In the lab, C13H4F5N (P-1) shows a volume of 11.20 Å³/atom (296 K, diffraction). Within r2SCAN+rVV10, triclinic C₁₃H₄F₅N (space group P1̄, triclinic) is found to have a mean atomic volume of 10.4 Å³ per atom.